Computed values

| Crystal | Space group | Functional | Mean atomic volume [Å^3/atom] | experimental value |
|---|---|---|---|---|
| HfTiNb2 | F-43m, cubic | PBEsol | 18 | - |
| La5CuBi3 | P63/mcm, hexagonal | PBEsol | 30 | - |
| CsCdTe2 | P21/c, monoclinic | r2SCAN+rVV10 | 39 | - |
| Fe2Pt2O7 | P-1 | r2SCAN+U | 11 | - |
| Ca2CdTe3 | P-3m1, trigonal | r2SCAN | 31 | - |
| barium hexafluorosilicate | R-3, rhombohedral | r2SCAN | 13 | BaSiF6 (R-3m): volume 13.08 Å³/atom (diffraction) |
| bismuth sulfide | P21/m, monoclinic | r2SCAN+D4 | 28 | Bi2S3 (Pnma): volume 25.36 Å³/atom (diffraction) |
| Pd5Ag3Au4 | P-4m2, tetragonal | r2SCAN | 16 | - |
| CdIn2GeN4 | I-4, tetragonal | r2SCAN | 14 | - |
| A15 Nb3Ga | Pm-3n, cubic | r2SCAN | 17 | volume 17.21 Å³/atom (diffraction) |
| TlCuCd2Sb2Se2S4 | Pmn21 | r2SCAN | 30 | - |
| PtTeSe | P3m1 | vdW-DF3-opt2 | 23 | - |
| Hf2NH | P-3m1 | PBEsol | 11 | - |
| MgInGaTe2Se2 | C2, monoclinic | r2SCAN+rVV10 | 30 | - |
| Se11S | P2 | r2SCAN+rVV10 | 27 | - |
| chromium phosphide | P-6m2, hexagonal | r2SCAN | 12 | CrP (Pnma): volume 12.47 Å³/atom (diffraction) |
| AlSeBr | R3m | HSE06+D3 | 26 | - |
| HfNbC2 | I41/amd | r2SCAN | 12 | - |
| BaCu3Te3 | P63/m | r2SCAN+rVV10 | 28 | - |
| LaInSe2 | Fd-3m, cubic | r2SCAN+rVV10 | 31 | - |
| NaSc2Se3 | P-3m1, trigonal | r2SCAN | 22 | - |
| SrSc4O6 | Cmcm, orthorhombic | r2SCAN | 12 | - |
| LiSiS | P-3m1, trigonal | r2SCAN | 19 | - |
| KNa4(CN2)2(N3) | C2/m, monoclinic | r2SCAN | 13 | - |
| LiGaAl2SnAs4 | P3m1 | r2SCAN | 24 | - |
| BiSbSe3 | Pnma, orthorhombic | HSE06+D3 | 26 | - |
| Sc4Ga4Ti8TaNb3Sb4O48 | Cm | r2SCAN | 11 | - |
| CsVO3 | Pbcm | r2SCAN+U | 19 | volume 19.11 Å³/atom (diffraction) |
| SrPb4Se5 | R-3m, rhombohedral | r2SCAN+rVV10 | 29 | - |
| NiSc4N3 | P4mm, tetragonal | LDA | 12 | - |
| vaterite LuBO3 | C2/c | r2SCAN | 10 | LuBO3 (R-3c): volume 11.31 Å³/atom (diffraction) |
| La3Cu4ScO8 | P63/mmc | r2SCAN | 17 | - |